How well do first-principles methods describe AgGaP2Se6 (Pbca)?

Band gap: experiment: 2.6 eV (α, orthorhombic) | calculated: r2SCAN+rVV10 1.89 eV; HSE06 2.49 eV
Volume: experiment: 25.56 Å³/atom (diffraction) | calculated: r2SCAN+rVV10 25.66 Å³/atom